First-principles data

Calculations on WN2 in Fd-3m, no. 227 (+4.5% uniaxial strain along [001]) with PET-MAD-S 1.6 (machine-learned potential) yield a volume of 25.9 Å³/atom. When unstrained WN2 (R-3m) is measured, the volume is 13.18 Å³/atom (diffraction).

Calculations on Ga6TeS2Se3 in P321, no. 150 (-1.2% biaxial strain in the (0001) plane) with PBE+D3(BJ) yield a lattice constant a of 6.445 Å, a lattice constant c of 16.15 Å, a density of 4.842 g/cm³, a mean distance to the nearest neighbour of 2.432 Å, a shortest distance from Ga to its first shell of neighbours of 2.360 Å and a longest distance from Ga to its first shell of neighbours of 2.642 Å.

Calculations on Cs2PtBr6 in Fm-3m with GGA-PBEsol yield a calculated smallest direct gap of 1.405 eV. Experiment gives it an optical gap of 1.88 eV (powder).

With GGA-PBE, we obtain for L10 TiAl (at 6 GPa) a volume of 15.4 Å³/atom.

Calculations on Fe3Co2Ni7 in Pmm2, no. 25 (+2.4% biaxial strain in the (001) plane) with GGA-PBEsol yield a volume of 10.8 Å³/atom.

Calculations on Ca3SiGe5 in R3, no. 146 with PBE+D3(BJ) yield a calculated band gap of 0.00 eV.

With GGA-PBE, we obtain for NaLiTaNbO6 in R3, no. 146 (+0.75% biaxial strain in the (0001) plane) an electron effective mass of 1.17 m_e.

With GGA-PBEsol, we obtain for InGa4AlP6 in R3, no. 146 (+1% biaxial strain in the (0001) plane) (remark: doubtful) a mean electronic relative permittivity of 10.30 and a long-wavelength refractive index (mean over directions) of 3.209.

Calculations on MgSnN2 in P3m1, no. 156 (-3% biaxial strain in the (0001) plane) with MACE-MPA-0+D3(BJ) (machine-learned potential) yield a lowest optical phonon at the zone centre (negative if imaginary) of 113.5 cm⁻¹.

With PBE+D3, we obtain for cubic CsGeI3 in Pm-3m, no. 221 a calculated smallest direct gap of 0.370 eV. In experiments on CsGeI3 (R3m), the band gap is 1.6 eV.

With LAK, we obtain for face-centered cubic Nb a volume of 20.0 Å³/atom. Experimentally, Nb (Im-3m) has a volume of 18.56 Å³/atom (diffraction).

Calculations on cubic BaZrO3 with r2SCAN meta-GGA yield a calculated smallest direct gap of 3.960 eV. In experiments on BaZrO3 (Pm-3m), the smallest direct gap is 5.3 eV (cubic perovskite, Γ-Γ).

With GGA-PBE, we obtain for Ti3SiSe8 in C2/m, no. 12 (-0.8% biaxial strain in the (100) plane) a density of states within about 0.4 eV of the Fermi level of 0.347 states/eV per atom.

With GGA-PBEsol, we obtain for YNiO3 in Pm-3m, no. 221 (at 3 GPa) a lattice constant a of 3.677 Å, a density of 6.531 g/cm³, a mean distance to the nearest neighbour of 1.991 Å and a mean distance from the Y site to its 12 nearest neighbours of 2.600 Å.

With MACE-MPA-0 (machine-learned potential), we obtain for LuIn3O6 in Cm a volume of 13.8 Å³/atom.

With DFT-LDA, we obtain for half-Heusler HfPdSn a hole mass (harmonic mean over directions) of 0.499 m_e.

Calculations on HfTaAl3C4 in P-6m2, no. 187 (+1.6% uniaxial strain along [1-100]) with GGA-PBEsol yield a mean transverse strain of -0.406 %.

Calculations on Sc2InN3 in P-3m1, no. 164 with GGA-PBEsol yield a static dielectric constant of 45.0.

Calculations on Cd4SSeTe2 in P3m1, no. 156 (P3m1 order with 10% unlike pairs) with DFT-LDA (remark: doubtful: it includes the strain energy of another functional's geometry) yield an energy relative to the P3m1 order with 20% unlike pairs of -0.566 meV/atom.

With GGA-PBEsol, we obtain for RbAgI2 in P-3m1, no. 164 (at 1 GPa) a change in volume of -3.831 %.

Calculations on MoAlN2 in P4/mmm, no. 123 with GGA-PBE (remark: doubtful) yield a density of states within about 0.2 eV of the Fermi level of 0.473 states/eV per atom and a mean Fermi velocity of 5.675 10⁵ m/s.

Calculations on LiNbS3 in R3c with r2SCAN meta-GGA yield a calculated band gap of 1.08 eV.

With CHGNet 0.3.0+D3(BJ) (machine-learned potential), we obtain for LaOCl in P4/nmm, no. 129 a volume of 19.2 Å³/atom. In the lab, it shows a volume of 19.47 Å³/atom (293 K, diffraction).

Calculations on TiFe3O6 in R3, no. 146 (+2% biaxial strain in the (0001) plane) with r2SCAN meta-GGA yield a magnetic moment of 0.41 μB/atom.

Calculations on Ir6Pt in R-3m, no. 166 (+1% uniaxial strain along [0001], other dimensions held) with GGA-PBE yield a density of states within about 0.2 eV of the Fermi level of 1.113 states/eV per atom, an energy relative to the unstrained cell of 2.663 meV/atom and a uniaxial stress, positive in tension of 5.715 GPa.

Calculations on Sr2CeWS6 in P4/mmm (at 2 GPa) with GGA-PBEsol (remark: doubtful) yield a magnetic moment of 0.01 μB/atom.

With GGA-PBEsol, we obtain for GeSi4 in R3m a lowest optical phonon at the zone centre (negative if imaginary) of 61.54 cm⁻¹.

With GGA-PBE, we obtain for Ta5MoC6 in C2/m (at 5 GPa) a density of states within about 0.4 eV of the Fermi level of 0.339 states/eV per atom.

Calculations on a freestanding sheet of BiSbTe3 with DFT-LDA yield an electron affinity of 4.63 eV.

With DFT-LDA, we obtain for YLiSi in P-62m (-3.6% biaxial strain in the (0001) plane) (remark: doubtful) a density of states within about 0.2 eV of the Fermi level of 0.118 states/eV per atom.

With GGA-PBEsol, we obtain for Cs2Pb2Br3I3 in Cmmm, no. 65 (+0.75% biaxial strain in the (010) plane) an electron effective mass of 0.16 m_e.

Calculations on CuO in P42/mmc, no. 131 (+3% shear strain between [110] and [001]) with GGA-PBEsol yield a calculated band gap of 0.00 eV.